tetragonal ZrZnAl2 [P4/mmm] by r2SCAN (remark: doubtful) -> average Fermi velocity 8.551 10⁵ m/s
InB3P4 [Cm] by MACE-MPA-0 (machine-learned potential) -> elastic Debye temperature θ_D 502.4 K
orthorhombic SnHgSe2 [Pmmn] by r2SCAN (remark: doubtful: it includes the strain energy of another functional's geometry) -> formation enthalpy -0.20 eV/atom
Ta3Nb3As3Sb2P [C2] by HSE06 -> excess enthalpy over a mechanical mixture of Imm2 TaNbAsP and Imm2 TaNbAsSb 40.26 meV/atom
rhombohedral ZrTi3S8 [R-3m] by GFN1-xTB (tight binding) -> volume per atom 19.7 A^3/atom
monoclinic In4N3As [Pm], in the In4N3P lattice by r2SCAN -> mean nearest-neighbour distance 2.203 Å, mean distance between the arsenic site and the 4 closest atoms 2.514 Å
orthorhombic MgSiPBi [I212121] by PBEsol -> isotropic shear modulus μ (Hill approximation) 20.12 GPa, modulus of elasticity (Hill average) 53.18 GPa, Poisson's ratio (Hill) 0.321, longitudinal acoustic velocity (polycrystalline average) 4.024 km s⁻¹, polycrystalline shear wave velocity 2.064 km s⁻¹
orthorhombic BaSrLa2Au8 [Immm] by WC -> mean density of states in a window of roughly ±0.4 eV centred on E_F 0.559 states/eV per atom
orthorhombic RhPtAl2 [Cmmm] by SevenNet-0 (machine-learned potential) (remark: doubtful: it relaxed to a cell whose proportions differ from the given one's by over 8%) -> volume per atom 14.1 A^3/atom
triclinic RbScC2S4O2 [P-1] by PBEsol -> elastic Debye temperature θ_D 259.3 K
TiSnTe [P4/nmm] by PBEsol -> basal-plane resistivity scaling figure of merit (ρ_0λ) 30.96 10⁻¹⁶ Ω m², Poisson's ratio (Hill) 0.238, longitudinal acoustic velocity (polycrystalline average) 4.699 km s⁻¹, polycrystalline shear wave velocity 2.756 km s⁻¹, elastic Debye temperature θ_D 326.1 K
orthorhombic Ga4P3Sb [Amm2] by PET-MAD-S 1.6+D3(BJ) (machine-learned potential) -> formation enthalpy -0.37 eV/atom
monoclinic titanium aluminide [P21/m] by rev-vdW-DF2 -> formation enthalpy -0.37 eV/atom; vs experimental value: TiAl (P4/mmm): formation enthalpy = -70.2 kJ/mol
orthorhombic TiTaNbAl9 [Fmm2] by LDA -> mean density of states in a window of roughly ±0.4 eV centred on E_F 0.273 states/eV per atom
δ-AuSn, under uniaxial strain of +1% in the [1-100] direction by PBEsol -> wavenumber of the lowest-lying optical phonon at the Brillouin zone centre (negative if imaginary) 52.83 cm-1
Na2LiTaS4 [P-42m], +2% uniaxial strain along [100] by PET-OMat-S+D3(BJ) (machine-learned potential) -> volume per atom 34.6 A^3/atom
rhombohedral Sn4GeSi3 [R3m], sheared by +4.5% between the [1-100] and [0001] axes by SevenNet-l3i5 (machine-learned potential) -> wavenumber of the lowest-lying optical phonon at the Brillouin zone centre (negative if imaginary) 24.80 cm-1
tetragonal Cs2RbTlCl4 [I4/mmm], under uniaxial strain of -1% in the [001] direction by PET-OMAD-S (machine-learned potential) (remark: without LO-TO splitting) -> ω_max(Γ) 145 cm-1
cubic Mg3Co4Si4 [I-43m] by r2SCAN -> cell parameter a 6.839 Å, density ρ 4.371 g/cm3, mean nearest-neighbour distance 2.316 Å
orthorhombic YSc2InN4 [Pmmm] by r2SCAN -> formation enthalpy -1.54 eV/atom
orthorhombic Mg3ZnSe4 [Amm2] by r2SCAN -> density ρ 3.556 g/cm3, mean nearest-neighbour distance 2.513 Å, cell parameter a 4.201 Å, lattice parameter b 10.14 Å, c lattice constant 9.958 Å, mean interatomic distance between magnesium and its 4 nearest neighbouring atoms 2.566 Å
tetragonal YCr2Ga2C [P4/mmm] by HSE06 -> volume per atom 15.1 A^3/atom
tetragonal MgIn2GeN4 [I-42m], -1.5% (100) biaxial strain, out-of-plane dimension fixed by RS-DDH -> calculated E_gap 2.24 eV
orthorhombic Cu2SnSiO6 [Pmm2], sheared by +1.5% between the [100] and [010] axes by HSE06 (remark: not the ground state) -> wavenumber of the lowest-lying optical phonon at the Brillouin zone centre (negative if imaginary) 22.60 cm-1
Ta2Mo5 [I4/mmm] by PET-MAD-S 1.6 (machine-learned potential) -> formation enthalpy -0.07 eV/atom
MgCd2ZnTe4 [R3m] by TASK -> electron effective mass m* 0.16 mₑ
rhombohedral Ge4SSeTe2 [R3m], (0001) in-plane biaxial strain of -1.5% by revTPSS (remark: doubtful: the gap is so narrow that the bands may be crossed or inverted) -> calculated E_gap 0.08 eV
tetragonal Zn3InO4 [I-42m] by SevenNet-0 (machine-learned potential) -> elastic stiffness c44 30.11 GPa, Poisson's ratio (Hill) 0.398, longitudinal acoustic velocity (polycrystalline average) 5.064 km s⁻¹, polycrystalline shear wave velocity 2.083 km s⁻¹, elastic Debye temperature θ_D 292.9 K
rhombohedral Al2HfN2 [R-3m], in the Sc2HfN2 lattice by HSE06+D3(BJ) (remark: without LO-TO splitting) -> ω_max(Γ) 384 cm-1
monoclinic Mg3Sn2ZnO6 [Pm] by r2SCAN+rVV10 -> wavenumber of the lowest-lying optical phonon at the Brillouin zone centre (negative if imaginary) 81.03 cm-1
rhombohedral carbon oxysulfide [R3m] by LDA -> wavenumber of the lowest-lying optical phonon at the Brillouin zone centre (negative if imaginary) 115.7 cm-1
trigonal W4S5Se3 [P3m1], at a pressure of 1.5 GPa by rVV10 -> volume per atom 19.0 A^3/atom